We ran r2SCAN meta-GGA on NiCoTc$_{2}$Th$_{2}$Si$_{4}$ (No. 72) and found that its max. atomic moment is 0.92 μB, its magnetisation μ$_{0M}$ is 0.00 T, its abs((N_↑ − N_↓)/(N_↑ + N_↓)) at E$_{F}$ is 0.00 % and its ferromagnetic stabilization energy relative to the lowest competing magnetic order is -6 meV per magnetic atom.
When Sr7ZnIr16O48 (P31m) is calculated with r2SCAN meta-GGA (remark: the magnetic order is undecided), the magnetic moment is 0.03 μB/atom.
We ran HSE06 hybrid DFT on SnInCuS$_{4}$ (No. 74) and found that its theoretical bandgap energy is 1.32 eV. As measured, SnInCuS4 (alloy, Fd-3m) has a band gap of 1.58 eV (80 K, photoluminescence).
When V$_{2}$ZnO$_{6}$ (No. 15) is calculated with r2SCAN+U, the formation energy is -2.19 eV/atom.
When the (10$\bar{1}$4) surface plane of WHfC$_{2}$ (No. 166) is calculated with r2SCAN meta-GGA, the surface energy γ is 1.55 J/m^2.
When ThHfN2Te (Pmmm) is calculated with r2SCAN meta-GGA, the cell volume per atom is 20.6 A^3/atom.
We ran r2SCAN meta-GGA on Ga$_{6}$Fe$_{6}$Mn (No. 71) and found that its cell volume per atom is 13.7 A^3/atom.
When V$_{2}$MgF$_{12}$ (No. 159) is calculated with r2SCAN+U+rVV10, the energy barrier for interlayer sliding is 1.38 meV/Å^2 and the barrier height for layer gliding (at the higher-barrier gap where there are two) is 1.38 meV/Å^2.
We ran r2SCAN meta-GGA on the (100) surface plane of ZnCuLiTe$_{2}$ (No. 115) and found that its surface energy γ is 0.29 J/m^2.
We ran r2SCAN meta-GGA on NbRh3 (Pm-3m) and found that its calculated density is 11.54 g/cc, its energy above the convex hull of competing phases is 7 meV atom⁻¹, its cohesion energy is 6.26 eV/atom and its electronic density of states at the Fermi level N(E$_{F}$) is 0.50 per eV per atom.
We ran r2SCAN meta-GGA on PtFe$_{2}$Si (No. 216) and found that its formation energy is -0.31 eV/atom.
When phenacite-type Ge$_{3}$N$_{4}$ is calculated with r2SCAN meta-GGA, the cell volume per atom is 12.3 A^3/atom.
We ran r2SCAN meta-GGA on Ti6N7 (P3) (no spin) and found that its calculated density is 4.87 g/cc, its cohesion energy is 6.53 eV/atom and its electronic density of states at the Fermi level N(E$_{F}$) is 0.159 per eV per atom.
When the (102) surface plane of SnKCl$_{3}$ (No. 33) is calculated with r2SCAN+rVV10, the surface energy γ is 0.22 J/m^2.
When Re$_{2}$Ta$_{3}$ (No. 139) is calculated with r2SCAN meta-GGA, the theoretical bandgap energy is 0.00 eV.
When hcp Hf is calculated with r2SCAN, with faces that a learned potential relaxed and DFT didn't, the nanoparticle formation energy ΔE$_{f}$ at a size of 5 nm, using slab models relaxed only with a machine-learned interatomic potential is 0.360 eV/atom.
When tellurantimony (Sb$_{2}$Te$_{3}$) is calculated with r2SCAN+rVV10, the calculated density is 6.33 g/cc, the energy above the convex hull of competing phases is -36 meV atom⁻¹ and the cohesion energy is 2.75 eV/atom. Experiment gives it a density of 6.5 g/cm³ (300 K) and a cohesive energy of 2.53 eV per atom (heats of formation).
We ran r2SCAN+rVV10 on K2Cd2AsI3 (P-4m2) and found that its G is 7 GPa and its E is 18 GPa.
We ran r2SCAN meta-GGA on tetragonal garnet CaGeO$_{3}$ and found that its position of the hole polaron level relative to the valence band edge is 2.18 eV and its hole self-trapping energy is 0.91 eV.
When RbLiSn2 (P-1) is calculated with r2SCAN+rVV10, the bulk modulus K is 16 GPa.
We ran r2SCAN meta-GGA on Al$_{8}$Lu$_{3}$Tm (No. 47) (remark: 4f moments left out) and found that its magnetic moment is 0.00 μB/atom.
When BiAuO2 (C2/c) is calculated with r2SCAN meta-GGA, the formation energy is -0.73 eV/atom.
We ran r2SCAN+U on ThPb$_{2}$O$_{4}$ (No. 166) and found that its calculated density is 8.78 g/cc.
When the (0001) surface plane of Nb$_{5}$Ga$_{2}$N$_{4}$ (No. 187) is calculated with r2SCAN meta-GGA, the vacuum work function is 4.49 eV.
When CaSnF6 (P21/c) is calculated with r2SCAN, averaged at 300 K, over all directions, the direction-averaged hole mass is 34.39 m_e.
We ran r2SCAN meta-GGA on Ga$_{2}$InP$_{3}$ (No. 9) and found that its magnetic moment is 0.00 μB/atom.
We ran r2SCAN meta-GGA on alpha-B$_{2}$O$_{3}$ (No. 152) and found that its bulk modulus K is 52 GPa. As measured, B2O3 (Cmc21) has a bulk modulus of 169 GPa (powder, synchrotron X-ray diffraction in a diamond anvil cell).
When Ag$_{5}$F (No. 164) is calculated with r2SCAN meta-GGA, the formation energy is -0.42 eV/atom.
We ran r2SCAN meta-GGA on the (110) surface of Sc6Al2N (Fm-3m) and found that its vacuum work function is 3.38 eV.
When MoSe$_{4}$ (No. 124) is calculated with r2SCAN+rVV10 (remark: the magnetic order is undecided), the magnetic moment is 0.00 μB/atom.
When Ag$_{2}$Pd$_{15}$Ca$_{3}$ (No. 65) is calculated with r2SCAN meta-GGA, the formation energy is -0.31 eV/atom.
When GaBe$_{2}$CuTe$_{4}$ (No. 82) is calculated with HSE06 hybrid DFT, the theoretical bandgap energy is 1.62 eV.